DFT results

Q: What does r2SCAN meta-GGA give for BeTi2O2(AsO4)2 in Fdd2?
A: The magnetic moment per atom is 0.00 Bohr magnetons per atom.

Q: What does r2SCAN meta-GGA give for monoclinic WMoF6 in #14?
A: The mass per unit volume is 5.78 g/cm3, the energy relative to competing phases is 163 meV/atom and the atomisation energy per atom is 4.76 eV atom⁻¹.

Q: What does r2SCAN meta-GGA give for cubic VFe2Ni in #216?
A: The mass per unit volume is 7.73 g/cm3, the energy relative to competing phases is 142 meV/atom, the atomisation energy per atom is 4.67 eV atom⁻¹ and the total density of states (TDOS) at EF is 1.06 per eV per atom.

Q: What does DFT (PBEsol) give for BiCmBr6 in R3?
A: The f-electron excitation energy to the unoccupied bands in the Hubbard-I approximation is 5.9 eV.

Task: estimate the r²SCAN+rVV10 result for hexagonal La3HfSb5 in #193 (without spin polarization).
Answer: E_f -1.22 eV atom⁻¹

Q: What does r²SCAN+D4 give for trigonal Bi4GeS7 in #164?
A: The E_f is -0.37 eV atom⁻¹.

When LaCuSe2 (P21/c) is measured, the volume is 23.06 Å³/atom (diffraction).
Q: What does r2SCAN meta-GGA give for monoclinic LaCuSe2 in #14?
A: The cell volume per atom is 23.3 A^3/atom.

Task: estimate the r²SCAN+U result for cubic Y3Fe2B3O12 in #230.
Answer: shear elastic modulus 121 GPa and Young's modulus E 305 GPa

Q: What does r2SCAN meta-GGA give for cubic Rb2MnBr6 in #225?
A: The cell volume per atom is 31.7 A^3/atom.

Q: What does r2SCAN meta-GGA give for NaAcVO4 in P4/nmm?
A: The mass per unit volume is 6.47 g/cm3, the energy relative to competing phases is 43 meV/atom and the atomisation energy per atom is 5.87 eV atom⁻¹.

Task: estimate the r²SCAN+U result for orthorhombic TiNb2O3 in #74.
Answer: E_f -2.40 eV atom⁻¹

Task: estimate the r2SCAN meta-GGA result for monoclinic Pm4Lu2O9 in #8.
Answer: cell volume per atom 14.5 A^3/atom